{"formula": "NbCd3", "case": "(111) slab, ca. 12 Å thick", "xc": "PBEsol", "lattice parameter a [angstrom]": 5.983, "nearest-neighbor distance averaged over all atoms [angstrom]": 2.937, "z_max − z_min of the atomic positions [angstrom]": 9.966}
{"formula": "hexagonal Ti2SiGe", "sg": "P-6m2, #187", "xc": "BLYP", "density of electronic states g(E) within roughly 0.4 eV on either side of the Fermi level [states/eV per atom]": 0.531}
{"formula": "cubic AuLi3", "sg": "Fm-3m, #225", "case": "Ni dopant on an Au site, substitution level 1/8", "xc": "PW91", "density of electronic states g(E) within roughly 0.4 eV on either side of the Fermi level [states/eV per atom]": 0.345}
{"formula": "fluorite-type Al2Cu", "sg": "Fm-3m, #225", "case": "Zn dopant on a Cu site, substitution level 1/8", "xc": "PBEsol", "lattice parameter a [angstrom]": 5.743, "average of the 8 shortest interatomic distances from the doping site [angstrom]": 2.548, "atomic volume change ΔΩ/Ω0 [%]": 1.110}
{"formula": "monoclinic InGaTe2", "sg": "Pm, #6", "case": "neutral Te antisite on the In site (site 1 of 3), supercell size: 24 atoms", "xc": "rev-vdW-DF2", "remark": "doubtful", "density of electronic states g(E) within roughly 0.4 eV on either side of the Fermi level [states/eV per atom]": 0.417}
{"formula": "rhombohedral GaS", "sg": "R-3m, #166", "case": "nanosheet, 2-layer-thick film", "xc": "HSE06@PBE", "computed band gap [eV]": 2.92, "measured": "GaS (3-layer polytype, R-3m): band gap = 2.55 eV (film, room-temperature photoluminescence)"}
{"formula": "tetragonal RuPtNi4Si6", "sg": "I-42m, #121", "xc": "r2SCAN", "remark": "doubtful: the cell and its end members may not have kept one structure", "enthalpy of mixing ΔH_mix from the P-4m2 end members PtNi2Si3 and RuNi2Si3 [meV atom⁻¹]": -2.980}
{"formula": "Lu2Pd2In", "sg": "P4/mbm", "xc": "r2SCAN", "volume per atom [Å³/atom]": 20.9}
{"formula": "cubic Cu(111) slab", "sg": "Fm-3m, #225", "case": "film 10.3 angstroms in thickness", "xc": "MACE-MPA-0 (machine-learned potential)", "surface formation energy [J/m2]": 1.23, "measured": "Cu (Fm-3m): mean surface energy = 1.65 J/m² (solid-vapour)"}
{"formula": "monoclinic YScInAlN4", "sg": "Pm, #6", "xc": "PBEsol", "formation energy per atom [eV per atom]": -1.16}
{"formula": "3R-MoS2", "sg": "R3m, #160", "case": "nanosheet, 2-layer-thick film", "xc": "HSE06", "remark": "doubtful", "EA [eV]": 3.96, "measured": "MoS2 (P63/mmc): electron affinity = 4 eV"}
{"formula": "trigonal Ge2SbAsTe5", "sg": "P3m1, #156", "case": "neutral As antisite on the Ge site (site 2 of 2), pure-element reservoirs, 36-atom supercell", "xc": "MACE-MPA-0 (machine-learned potential)", "remark": "doubtful: it includes the strain energy of another functional's geometry", "formation energy [eV]": 0.34}
{"formula": "β-Si3N4", "xc": "PBEsol", "formation energy per atom [eV per atom]": -1.22, "measured": "formation enthalpy = -828 kJ/mol (powder, 298.15 K, fluorine combustion calorimetry)"}
{"formula": "monoclinic Bi2Sb2Se3Te3", "sg": "Cm, #8", "xc": "PBE+D3(BJ)", "lattice parameter a [angstrom]": 19.64, "cell length b [angstrom]": 4.206, "c-axis lattice parameter [angstrom]": 7.282, "mass density [g/cc]": 7.127, "nearest-neighbor distance averaged over all atoms [angstrom]": 2.922, "angle between the a and c axes of the conventional cell [degrees]": 97.14}
{"formula": "orthorhombic K5Cl3Br2(100) slab", "sg": "Immm, #71", "case": "film 6.7 angstroms in thickness", "xc": "PBE", "remark": "doubtful: it includes the strain energy of another functional's geometry", "surface formation energy [J/m2]": 0.28}
{"formula": "HfZrS4", "case": "neutral Hf antisite on the Zr site in a sheet, pure-element reservoirs, 36-atom supercell", "xc": "PBEsol", "formation energy [eV]": -0.09}